1. half-Heusler IrZrSb: DFT (PBEsol) (remark: without LO-TO splitting) highest optical phonon frequency at Γ 203 cm⁻¹
2. manganese(II) hexafluorotitanate (MnTiF6) [R-3, rhombohedral]: PBEsol+DMFT largest screened d-shell local moment in the paramagnetic phase 4.898 μ_B, largest instantaneous d-shell moment m_inst 4.908 μ_B
3. Au2SrAs2 [I4/mmm, tetragonal]: HSE12s density of states N(E) averaged over approximately EF ± 0.2 eV 0.300 states/eV per atom
4. titanium(IV) selenide (TiSe2) [Pbcn, orthorhombic], -2.4% biaxial strain parallel to (001): TPSS (remark: doubtful) density of states N(E) averaged over approximately EF ± 0.4 eV 0.398 states/eV per atom
5. carborundum (SiC) [P42/mnm, tetragonal], uniaxial strain ∥ [100]: -3%: r2SCAN meta-GGA atomic volume 10.6 Å³/atom [measured: unstrained SiC (R3m): volume 10.33 Å³/atom (diffraction)]
6. RbLiMgSe2 [I-4m2]: r2SCAN meta-GGA hole eff. mass (directional harmonic avg.) 1.105 mₑ
7. KNa2SbS2Se2 [Fmm2]: r2SCAN+D3(BJ)-ATM static relative permittivity 8.7
8. PbCu2Se2Te [Imm2, orthorhombic]: PET-MAD-S 1.6 (machine-learned potential) lowest optical phonon frequency at Γ (imaginary shown as negative) 37.35 cm⁻¹
9. AlIr [P4/mmm, tetragonal]: r2SCAN+SOC atomic volume 13.4 Å³/atom
10. HfGeS4 [I41/a, tetragonal]: AM05 (remark: doubtful: it includes the strain energy of another functional's geometry) formation energy -0.74 eV/atom
11. Ir4ScSr [F-43m, cubic]: r2SCAN meta-GGA incompressibility 196 GPa
12. Cs2SeI4 [I4/mmm, tetragonal], +3% biaxial strain parallel to (001): r2SCAN+D4 atomic volume 53.1 Å³/atom
13. Sb2Te2Se [Immm, orthorhombic]: r2SCAN+SOC atomic volume 31.8 Å³/atom [measured: Sb2Te2Se (R-3m): volume 30.32 Å³/atom (302 K, diffraction)]
14. Lu3YBa4O10 [C2, monoclinic]: DFT (PBEsol) (remark: doubtful) hole eff. mass (directional harmonic avg.) 0.905 mₑ
15. LiNbO3-type zinc tin trioxide: EV93 calculated Eg 1.73 eV [measured: band gap 3.4 eV]
16. Pd7Ti [Fm-3m, cubic]: r2SCAN meta-GGA (remark: without LO-TO splitting) highest optical phonon frequency at Γ 235 cm⁻¹
17. GaPt2Sc3 [P4/mmm, tetragonal]: r2SCAN+SOC formation energy -1.10 eV/atom
18. AlZn2Ni3 [Cmmm, orthorhombic]: r2SCAN meta-GGA lowest optical phonon frequency at Γ (imaginary shown as negative) 134.9 cm⁻¹
19. SnRu3Sc2 [P-3m1, trigonal]: PET-OMat-S (machine-learned potential) incompressibility 154 GPa
20. VSe2 [R3m], at 1 GPa: HSE06+D3(BJ) calculated Eg 0.44 eV
21. GaAl3Bi4O12 [P-1, triclinic], with the lattice vectors of Y4Al3GaO12: DFT (PBEsol) calculated Eg 2.68 eV
22. SnGe5 [P3m1, trigonal], P = 4.5 GPa: r2SCAN meta-GGA (remark: without LO-TO splitting) highest optical phonon frequency at Γ 301 cm⁻¹
23. AgLaMg4 [P4/mmm, tetragonal]: r2SCAN meta-GGA (remark: doubtful) density of states N(E) averaged over approximately EF ± 0.2 eV 0.504 states/eV per atom
24. AlTlNAs [R3m, rhombohedral]: r2SCAN meta-GGA calculated Eg 0.00 eV